Simulation summary

crystal	symmetry	system	experiment	theory	remark	theoretical band gap [eV]
ScAl3N4	Pm-3m, cubic	-	-	HSE	-	3.43
Ta3Mo	P4/mmm, tetragonal	-	-	r²SCAN	-	0.00
CdZn3O4	-	ultrathin sheet	-	GGA-PBEsol	-	0.95
ZrN	P63/mmc, hexagonal	-0.5% biaxial strain in the (0001) plane	unstrained ZrN (Fm-3m): band gap = 0 eV (a metal, no gap)	GGA-PBE	-	0.00
HfSnS2Se2	-	ultrathin sheet, +3% biaxial strain in its plane	-	HSE	-	0.22
Cs2Se3	Cmc21, orthorhombic	-	-	r2SCAN+D3(BJ)	-	0.98
gamma-GaSe	R3m, rhombohedral	-0.75% biaxial strain in the (0001) plane	unstrained GaSe (R3m): band gap = 2.1 eV (Photoluminescence)	PBEsol0	-	2.28
In4AsN3	P-43m	+1.5% uniaxial strain along [111]	-	SCAN	-	0.00
La5YO9	P3m1, trigonal	+6.75% shear strain between [0001] and [1-100]	-	PBE0@PBE	-	6.46
SnWO5	Pm, monoclinic	+2.25% biaxial strain in the (010) plane, other dimensions held	-	PBE0@PBE	-	3.40
WMoS2Se2	Pm, monoclinic	-	WMoS2Se2 (alloy, P63/mmc): optical gap = 1.74 eV (nanostructure, UV-Vis absorbance)	PBE0@PBE	-	1.85
BaSnHf2O6	Pmm2, orthorhombic	-	-	PBE0@PBE	-	4.91
BaPd2P2	P4/mmm, tetragonal	-	-	AM05	-	0.00
NbAl	Cmme, orthorhombic	-	-	GGA-PBEsol	doubtful: it relaxed to a cell whose proportions differ from the given one's by over 8%	0.00
KLiTa2O6	R3, rhombohedral	+1.2% biaxial strain in the (0001) plane	-	HSE06@PBE	-	4.45
GaBP2	P-4m2	-	-	HSE06@PBE	-	1.06
InAlPSb	Pmm2, orthorhombic	+1.2% uniaxial strain along [001]	-	HSE06@PBE	-	0.82
ZrSnSe4	-	ultrathin sheet	-	r²SCAN	-	0.00
Cd3SeTe2	C2	-	-	r2SCAN+D4	-	0.49
cubic Ag2O	Pn-3m	+3.6% shear strain between [001] and [110]	unstrained Ag2O (Pn-3m): band gap = 1.2 eV (approximate value)	GGA-PBE	doubtful: the gap is so narrow that the bands may be crossed or inverted	0.03
Co4HfTaSi4	Cmmm	on the lattice of Co4HfZrSi4	-	GGA-PBE	-	0.00
CoNiAl5	Cm, monoclinic	-	-	GGA-PBEsol	-	0.00
BaPbHf2O6	P4/mmm, tetragonal	-2.4% biaxial strain in the (001) plane, other dimensions held	-	r2SCAN+SOC	-	3.12
Mo6CoIr	Pm-3, cubic	-0.75% biaxial strain in the (111) plane	-	GGA-PBE	-	0.00